DFT results

RbAsBr₄ [C2] was studied in r2SCAN, where its volume equals 38.4 Å³ per atom. W₃Si₂ [P4/mbm] ((001) plane strained biaxially by +2%, remaining dimensions unchanged) was studied in r2SCAN, where its density of states within about 0.2 eV of the Fermi level equals 0.489 states/eV per atom, its energy relative to the unstrained cell equals 20.72 meV/atom and its mean in-plane stress, positive in tension equals 10.96 GPa. Within SevenNet-0 (machine-learned potential), CsMnVF₆ [P3̄1m] is found to have a transverse speed of sound in a polycrystal of 1.935 km/s and an elastic Debye temperature of 236.3 K. Within r2SCAN, an atomically thin sheet of AlSe (biaxial in-plane strain ε = -1%) (remark: without LO-TO splitting) is found to have a highest zone-center phonon of 465 cm⁻¹. Within DD-r2SCANH, RbCuWO₄ [I4̄] ((001) plane strained biaxially by +3%, remaining dimensions unchanged) is found to have a calculated band gap of 4.27 eV. Within r2SCAN+D3(BJ), C12H12S4 [C2/m] (at 4.5 GPa) is found to have a volume of 9.2 Å³ per atom. Within HSE06, Ba₃Ti₂O₃S₄ [P6₃] is found to have a formation energy of -2.50 eV per atom. NiHf [Pm-3m] (on the lattice of NiTi) was studied in r2SCAN, where its magnetic moment equals 0.00 μB per atom. When C10H16N4O4 (P21/c) is measured, the volume is 9.65 Å³/atom (diffraction). C₁₀H₁₆N₄O₄ [P2₁/c] was studied in rev-vdW-DF2, where its volume equals 9.3 Å³ per atom. CaSbAsO₆ [P3̄1m] was studied in MACE-MPA-0 (machine-learned potential), where its lowest optical phonon at the zone centre (negative if imaginary) equals 69.18 cm⁻¹. Within r2SCAN+rVV10, PdPtGe₂S₆ [Cm] is found to have a hole mass (harmonic mean over directions) of 1.365 m_e. Within HSE06+D3, monoclinic As₂Te₃ (under biaxial strain of -1.6% in the (100) plane) is found to have a longest distance from Te to its first shell of neighbours of 3.252 Å and a strain normal to the (100) plane of 1.028 %.